hexagonal ordered GaSe0.5S0.5 (space group No. 186), 2D form, 1 layer | r2SCAN+D3(BJ) (remark: doubtful) | electron affinity 3.8 eV
monoclinic InGaAl2Sb4 (space group No. 8) | PBE | mean distance from Al to its 4 nearest neighbours 2.709 Å
monoclinic Co9Ag2Cu (space group No. 6) | PBEsol | density of states within about 0.4 eV of the Fermi level 0.964 states/eV per atom | spin polarisation near the Fermi level -60.99 % | largest spin moment on one atom 1.680 μB
GaAl4As4Sb (space group R3m) | PBEsol | lattice constant a 4.076 Å | lattice constant c 49.92 Å | density 4.155 g/cm³ | mean distance to the nearest neighbour 2.471 Å | shortest distance between two atoms 2.445 Å
ε-indium sulfide | HSE06@PBE (remark: doubtful) | computed widest gap near the Fermi level 1.197 eV | computed gap between filled and empty levels 1.197 eV; vs experimental value: In2S3 (I41/amd): band gap = 2.12 eV (powder, optical characterisation)
trigonal ordered GaTe0.75Se0.25 (space group No. 156), neutral Te-on-Se antisite defect, 32-atom cell | PBE+D3(BJ) | computed gap between filled and empty levels 0.170 eV
tetragonal zirconium silicon sulfide (space group No. 129) | PBEsol | lattice constant a 3.512 Å | lattice constant c 8.075 Å | density 5.046 g/cm³ | mean distance to the nearest neighbour 2.587 Å | mean distance from Zr to its 9 nearest neighbours 2.731 Å; vs experimental value: a = 3.544, c = 8.055 Å (tetragonal layered, powder XRD), density = 4.91 g/cm³ (tetragonal, directly measured density)
trigonal In3NPAs (space group No. 156), (11-20) face, 4.0 Å film | r2SCAN | ionization energy 5.6 eV